DFT results

Task: estimate the HSEsol result for Ir2Gd [Fd-3m].
Answer: mean atomic volume 17.5 Å³ per atom
In experiments on it, the volume is 17.93 Å³/atom (diffraction).

Q: What does vdW-DF-cx give for PtCe [Cmcm]?
A: The mean atomic volume is 22.7 Å³ per atom.
Experiment gives PtCe (Cmcm) a volume of 23.78 Å³/atom (diffraction).

Task: estimate the r²SCAN result for IrS2 [Pnma].
Answer: mean atomic volume 16.8 Å³ per atom
In the lab, it shows a volume of 16.54 Å³/atom (diffraction).

Task: estimate the r2SCANh result for AgAsSe2 [R-3m].
Answer: mean atomic volume 21.4 Å³ per atom
In experiments on it, the volume is 22.54 Å³/atom (diffraction).

Q: What does rVV10 give for CsCl-type TlBr?
A: The mean atomic volume is 32.0 Å³ per atom.
As measured, it has a volume of 31.52 Å³/atom (diffraction).

Task: estimate the BEEF-vdW result for MgBr2 [P-3m1].
Answer: mean atomic volume 29.3 Å³ per atom

Task: estimate the rVV10 result for rutile NiF2.
Answer: mean atomic volume 11.4 Å³ per atom
Experiment gives it a volume of 11.11 Å³/atom (diffraction).

Q: What does HSEsol give for orthorhombic FeNdO3?
A: The mean atomic volume is 11.6 Å³ per atom.
When FeNdO3 (Pnma) is measured, the volume is 11.82 Å³/atom (293 K, diffraction).

Q: What does GGA-PBE give for Cs3Cu2I5 [Pnma]?
A: The mean atomic volume is 45.8 Å³ per atom.
In experiments on it, the volume is 42.61 Å³/atom (diffraction).

Task: estimate the revPBE+D3 result for AuEuSb [P63/mmc].
Answer: mean atomic volume 24.8 Å³ per atom
Experiment gives AuEuSb (P63/mmc) a volume of 26.70 Å³/atom (diffraction).

Q: What does HSE06+D3 give for Ti3SiC2 [P63/mmc]?
A: The mean atomic volume is 11.3 Å³ per atom.
Experimentally, it has a volume of 12.06 Å³/atom (diffraction).

Q: What does r2SCANh give for C15 Rh2Lu [Fd-3m]?
A: The mean atomic volume is 16.9 Å³ per atom.
Experiment gives Rh2Lu (Fd-3m) a volume of 16.58 Å³/atom (diffraction).